Computed values

- rhodochrosite (manganese carbonate): vdW-DF-cx incompressibility 105 GPa [experiment: bulk modulus 108 GPa (compression equation of state)]
- benitoite (BaTiSi3O9): r2SCAN+D4 incompressibility 122 GPa [experiment: bulk modulus 117.9 GPa (benitoite, low-pressure hexagonal, single crystal, single-crystal X-ray diffraction compression)]
- γ'-molybdenum monocarbide [P63/mmc]: vdW-DF-cx incompressibility 352 GPa
- titanium tin carbide MAX phase [P63/mmc]: MS2 incompressibility 149 GPa [experiment: bulk modulus 152 GPa (211 MAX phase, hexagonal, powder, 300 K, high-pressure synchrotron XRD in DAC)]